Computed values

PET-OMat-S (machine-learned potential) predicts that ZrIrCo5Ge6 [Cmm2] (remark: without LO-TO splitting) has a highest zone-center phonon of 342 cm-1. HSE06@PBE gives Al2TaNbS8 [C2] (-3% biaxial strain in the (001) plane) a calculated band gap of 2.63 eV. DFT-PBE predicts that ZnAl2P2I2 [C2] has a lattice constant a of 8.021 Å, a lattice constant b of 11.60 Å, a lattice constant c of 5.799 Å, a density of 3.622 g/cm³, a mean distance to the nearest neighbour of 2.435 Å and a β of the conventional cell of 132.3 °. HSE06@PBE predicts that ZrSi2O6 [C2] has a calculated smallest direct gap of 7.095 eV. DFT-r2SCAN gives BaPtP [P2_13] (+3% uniaxial strain along [111]) a density of states within about 0.4 eV of the Fermi level of 0.392 states/eV per atom, an energy relative to the unstrained cell of 6.727 meV/atom and a uniaxial stress, positive in tension of 3.106 GPa. DFT-PBEsol predicts that LiBiO3 [R-3c] (-2% biaxial strain in the (0001) plane) has a strain normal to the (0001) plane of 1.976 %. PBE+D3(BJ) gives AsSbSeTe2 [R3m] a lattice constant a of 4.068 Å, a lattice constant c of 28.77 Å, a density of 6.413 g/cm³ and a mean distance to the nearest neighbour of 2.885 Å. DFT-PBEsol predicts that CdZnO2 [P3m1] (+1.5% biaxial strain in the (0001) plane) has a volume of 14.1 Å³/atom. PET-OMat-S (machine-learned potential) gives HfZr2N3 [P-3m1] a lowest optical phonon at the zone centre (negative if imaginary) of 67.69 cm⁻¹. PBE+D3(BJ)+SOC gives GaAlN2 [P3m1] (+1.5% biaxial strain in the (0001) plane) a calculated smallest direct gap of 2.612 eV. CHGNet 0.3.0 (machine-learned potential) gives Hf3Al3C5 [P6_3/mmc] (+2% biaxial strain in the (0001) plane) an energy relative to the unstrained cell of 10.05 meV/atom and a mean in-plane stress, positive in tension of 6.551 GPa. DFT-PBE predicts that RbNiBr3 [P63/mmc] has a calculated band gap of 0.82 eV. PBE+D3(BJ) gives AgO4I [I-42m] a volume of 16.1 Å³/atom. Experimentally, AgO4I (I41/a) has a volume of 14.51 Å³/atom (diffraction). DFT (LDA) predicts that ZrTiMo4N6 [P-3m1] (remark: doubtful: it includes the strain energy of another functional's geometry) has a formation energy of -1.38 eV/atom. DFT-PBEsol gives CdSiMoO6 [P312] (+3.6% uniaxial strain along [1-100], other dimensions held) a lowest optical phonon at the zone centre (negative if imaginary) of -43.19 cm⁻¹, a mean electronic relative permittivity of 5.481 and a long-wavelength refractive index (mean over directions) of 2.341. optB88-vdW predicts that Ge2BiSbTe5 [R3m] has an elastic constant C44 of 10.33 GPa.